First-principles data

crystal & space group & case & method & result & measured \\
\hline
YCN & C2/m & - & MACE-MPA-0 (machine-learned potential) & formation energy per atom -0.55 eV per atom & - \\
TaMo$_2$ & Fmmm & - & PBE & density of states within about 0.2 eV of the Fermi energy 0.534 states/eV per atom & - \\
SnPt$_2$Sb$_2$Te$_6$ & R3m & (0001) biaxial strain, ε = -1% & rev-vdW-DF2 & lattice parameter a 4.122 angstrom; unit-cell parameter c 61.67 angstrom; mass per unit volume 8.335 g/cm^3; average nearest-neighbor distance 2.915 angstrom; minimum first-shell coordination distance d$_{min}$ of Te 2.691 angstrom; longest center-to-vertex distance in the Te coordination polyhedron 3.324 angstrom & - \\
ordered Hf$_{0.5}$Zr$_{0.5}$O$_2$ & P$\bar{4}$m2 & under 3 GPa & PET-OMat-S (machine-learned potential) & atomic volume 11.2 Å³ per atom & - \\
L12 NiAu$_3$ & - & uniaxial [110] strain of +3% & MACE-MPA-0 (machine-learned potential) & strain-induced change in total energy 3.539 meV/atom; uniaxial stress σ (positive in tension) 2.068 GPa & - \\
yttrium orthoniobate & I$\bar{4}$m2 & under 8 GPa & PBEsol & lattice parameter a 3.953 angstrom; unit-cell parameter c 10.66 angstrom; mass per unit volume 4.900 g/cm^3; average nearest-neighbor distance 1.984 angstrom; minimum first-shell coordination distance d$_{min}$ of Y 2.106 angstrom; longest center-to-vertex distance in the Y coordination polyhedron 2.106 angstrom & YNbO4 (β-fergusonite, C2/c) at ambient pressure: density 5.57 g/cm³ (calculated from cell) \\
MgPdZn$_2$ & Fm$\bar{3}$m & - & PW91 & density of states within about 0.2 eV of the Fermi energy 0.279 states/eV per atom; mean Fermi velocity ⟨v$_F$⟩ 11.80 10⁵ m/s & - \\
Pb2SeTe & Pm & +1.5% biaxial strain in the (010) plane & GFN1-xTB (tight binding) & atomic volume 28.7 Å³ per atom & - \\
NbWMo2Ge8 & Pmmm & +1% uniaxial strain along [100] & PBEsol & density of states within about 0.4 eV of the Fermi energy 0.292 states/eV per atom; strain-induced change in total energy 0.959 meV/atom; uniaxial stress σ (positive in tension) 2.236 GPa & - \\
HfTa$_2$Nb$_2$C$_5$ & R3m & - & r²SCAN & lattice parameter a 3.187 angstrom; unit-cell parameter c 38.93 angstrom; mass per unit volume 11.44 g/cm^3; average nearest-neighbor distance 2.240 angstrom & - \\
Au$_3$Bi & Fm$\bar{3}$m & - & r²SCAN & atomic volume 20.6 Å³ per atom & - \\
Hf3Zr2S10 & - & sheet, +0.5% uniaxial strain along a shortest lattice vector & RPBE & hole effective mass (harmonic mean over directions) 0.265 mₑ & - \\
GeSi$_2$N$_4$ & P2$_1$/m & - & PET-OMAD-S+D3(BJ) (machine-learned potential) & atomic volume 10.9 Å³ per atom & - \\
rhombohedral elemental antimony & R$\bar{3}$m & uniaxial [1$\bar{1}$00] strain of -2.25% & r²SCAN & atomic volume 31.3 Å³ per atom & unstrained Sb (R-3m): volume 30.20 Å³/atom (diffraction) \\
Al2CoCu & P4/mmm & - & PBEsol & formation energy per atom -0.42 eV per atom & - \\
Mn$_3$AlGe & Pm$\bar{3}$m & under 10 GPa & PBE & density of states within about 0.2 eV of the Fermi energy 0.756 states/eV per atom; spin polarization P close to the Fermi level -46.55 %; largest atomic spin magnetic moment 2.811 μB & - \\